Simulation summary

AlBAs2 [R3m], (11-20) surface, 9.2 Å film by r2SCAN => calculated energy gap 0.62 eV
2H-gallium monophosphide by HSE06@PBE => calculated energy gap 2.03 eV [measured: GaP (P63mc): band gap 2.19 eV (nanostructure, film, 10 K, photoluminescence excitation)]